Simulation summary

Q: What does PBE give for RbMnO2 (Pnma, no. 62)?
A: The V/N is 17.8 Å3/atom.

Q: What does r2SCANh give for LuSF (P4/nmm, no. 129)?
A: The V/N is 15.3 Å3/atom.
In experiments on LuSF (R-3m), the volume is 18.72 Å³/atom (diffraction).